{"formula": "Ag3CuSTe", "sg": "P21/m", "case": "(010) face", "xc": "r²SCAN+rVV10", "surface energy per unit area [J/m²]": 0.40}
{"formula": "Sc2SeTe2", "sg": "Fdd2", "xc": "r²SCAN+rVV10", "mean atomic volume [Å^3/atom]": 27.8}
{"formula": "MnN3VZn", "sg": "C2221", "xc": "r²SCAN", "formation enthalpy [eV per atom]": -0.71}
{"formula": "As2BaO6", "sg": "P4132", "xc": "r²SCAN", "formation enthalpy [eV per atom]": -1.86}
{"formula": "F7PdScZn", "sg": "P-1", "xc": "r²SCAN", "computed Eg [eV]": 1.82}
{"formula": "Mn6MoO12", "sg": "R-3", "xc": "HSE06", "computed Eg [eV]": 2.14}
{"formula": "AgInS2", "sg": "Pnma", "xc": "HSE06", "computed Eg (direct) [eV]": 1.40, "experiment": "AgInS2 (chalcopyrite, I-42d): band gap 1.9 eV (298 K, low-temperature form)"}
{"formula": "MgBeSe2", "sg": "I-42d", "xc": "r²SCANh", "computed Eg [eV]": 3.79}
{"formula": "ThCr2Si2-type As2BaRu2", "xc": "r²SCAN", "magnetic moment per atom [μB/atom]": 0.00}
{"formula": "O4SiSn2", "sg": "P2", "xc": "r²SCAN+rVV10", "formation enthalpy [eV per atom]": -1.97}
{"formula": "Cu3S3V", "sg": "C2/m", "xc": "r²SCAN+rVV10", "mean atomic volume [Å^3/atom]": 15.9}
{"formula": "F2NbTe", "sg": "Immm", "xc": "PET-MAD, harmonic, on a structure that the potential relaxed and DFT didn't", "minimum optical mode frequency at Γ from a machine-learning force field (MLFF, imaginary modes negative) [cm⁻¹]": 68, "maximum phonon frequency at Γ from a machine-learned interatomic potential (no NAC) [cm⁻¹]": 479, "minimum phonon frequency over cell-doubling q-points with a machine-learned interatomic potential (negative values denote imaginary frequencies) [cm⁻¹]": -32, "largest imaginary phonon frequency from a machine-learning potential (given as negative, 0 if none) [cm⁻¹]": -32, "MLIP maximum phonon frequency [cm⁻¹]": 512}
{"formula": "As2Ba3Mn2Te2", "sg": "Pnma", "case": "(101) face", "xc": "r²SCAN+rVV10", "VBM depth below vacuum [eV]": 3.18}
{"formula": "MnRu3", "sg": "P63/mmc", "case": "double counting: fixed, bands: pbesol, kelvin: 300", "xc": "PBEsol+DMFT at 300 K with a fixed double counting, paramagnetic", "gap in the paramagnetic DMFT spectral function [eV]": 0.0, "mass enhancement m*/m from DFT+DMFT": 1.61, "Sommerfeld coefficient γ per formula unit from DMFT [mJ/(mol K²)]": 15.9, "largest long-lived local moment along one axis in paramagnetic DMFT [μ_B]": 0.59, "largest equal-time local moment ⟨m_z²⟩^(1/2) from dynamical mean-field theory (DMFT) [μ_B]": 2.40}
{"formula": "AgBi2Ca", "sg": "P4/nmm", "case": "no spin", "xc": "r²SCAN", "formation enthalpy [eV per atom]": -0.43}
{"formula": "Fe2Rh3Sn3Ti2Zr", "sg": "Imm2", "case": "double counting: fixed, bands: r2scan, kelvin: 600", "xc": "r²SCAN+DMFT at 600 K with a fixed double counting, paramagnetic", "gap in the paramagnetic DMFT spectral function [eV]": 0.0, "largest long-lived local moment along one axis in paramagnetic DMFT [μ_B]": 0.91, "largest equal-time local moment ⟨m_z²⟩^(1/2) from dynamical mean-field theory (DMFT) [μ_B]": 1.85}
{"formula": "CdHf2O6Sr", "sg": "Pmc21", "xc": "HSE06", "computed Eg (direct) [eV]": 4.68, "computed electronic band gap Eg with SOC included [eV]": 4.56}
{"formula": "BaMgS2", "sg": "Pnma", "xc": "r²SCAN+rVV10", "formation enthalpy [eV per atom]": -2.05}
{"formula": "thorite (O4SiTh)", "xc": "HSE06", "computed Eg (direct) [eV]": 7.00}
{"formula": "Mg2IrO4", "sg": "Pna21", "xc": "r²SCAN", "ρ_calc [g/cm^3]": 6.68, "E_compound − E_competing phases [meV per atom]": 66, "cohesive energy Ec [eV per atom]": 5.17}
{"formula": "LiBa3RuNb4O15", "sg": "P-1", "xc": "r²SCAN", "mean atomic volume [Å^3/atom]": 13.1}
{"formula": "Cu2O3Si", "sg": "P21", "xc": "r²SCAN", "magnetic moment per atom [μB/atom]": 0.00}
{"formula": "ScIrS3", "sg": "P-1", "xc": "r²SCAN+rVV10", "ρ_calc [g/cm^3]": 6.07, "E_compound − E_competing phases [meV per atom]": 58, "cohesive energy Ec [eV per atom]": 5.52}
{"formula": "B4MgO7", "sg": "P6122", "case": "(0001) face", "xc": "r²SCAN", "surface energy per unit area [J/m²]": 0.51}
{"formula": "AlO5W", "sg": "P21/c", "xc": "r²SCAN+rVV10", "ρ_calc [g/cm^3]": 6.09, "E_compound − E_competing phases [meV per atom]": 78, "cohesive energy Ec [eV per atom]": 6.23, "total density of states (TDOS) at EF [per eV per atom]": 0.07}
{"formula": "HfMnCoAl", "sg": "P4/nmm", "xc": "r²SCAN", "magnetic moment per atom [μB/atom]": 0.42}
{"formula": "KFeO2", "sg": "Cc", "xc": "r²SCAN", "largest atomic magnetic moment [μ_B]": 3.52, "saturation magnetization [T]": 0.00, "energetic preference for ferromagnetism over the lowest-lying alternative ordering [meV per magnetic atom]": -401, "experiment": "KFeO2 (Pbca): ordered moment 3.91 μB (for Fe)"}
{"formula": "TiAl3-type Pt3Ta", "xc": "r²SCAN", "G-modulus [GPa]": 118, "Young's modulus of elasticity [GPa]": 312}
{"formula": "Ruddlesden–Popper O7Sr3V2", "xc": "r²SCAN+U", "compression modulus [GPa]": 144}
{"formula": "Ti3MnFe2N", "sg": "Fd-3m", "xc": "PBEsol", "magnetic moment per atom [μB/atom]": 0.25}
{"formula": "CoNiGe", "sg": "Pnma", "case": "(001) surface", "xc": "r²SCAN", "work function Φ [eV]": 4.60}
{"formula": "Fe2O9W2", "sg": "Cmc21", "xc": "r²SCAN+U", "ρ_calc [g/cm^3]": 5.66}